Computed values

In the lab, unstrained SnHgCu2Se4 (I-42m) shows a volume of 24.25 Å³/atom (diffraction). Calculations on stannite SnHgCu2Se4 ((001)-plane biaxial strain: +2.4%) with PET-OMAD-S (machine-learned potential) yield a V/N of 24.4 Å^3/atom.

With r²SCAN, we obtain for Mg6YLu [P4/mmm] a V/N of 24.7 Å^3/atom.

With rev-vdW-DF2, we obtain for InAlSe3 [Cmc21] a V/N of 26.0 Å^3/atom.

Calculations on Pb2CaTe3 [C2/c] with r²SCAN yield a V/N of 34.3 Å^3/atom.

In experiments on C9H8INO2S (P-1), the volume is 12.69 Å³/atom (298 K, diffraction). With HSE06+D3(BJ), we obtain for C9H8INO2S [P-1] a V/N of 12.1 Å^3/atom.

Calculations on rhombohedral MoLu6O12 (under uniaxial strain of -1% in the [0001] direction) with PBEsol yield a V/N of 12.6 Å^3/atom.

With r²SCAN, we obtain for Ga4Nb3 [Immm] a V/N of 16.4 Å^3/atom.

With PET-OMat-S (machine-learned potential), we obtain for Mn2Ba2O5 [P4/mmm] (remark: not the ground state) a V/N of 14.9 Å^3/atom.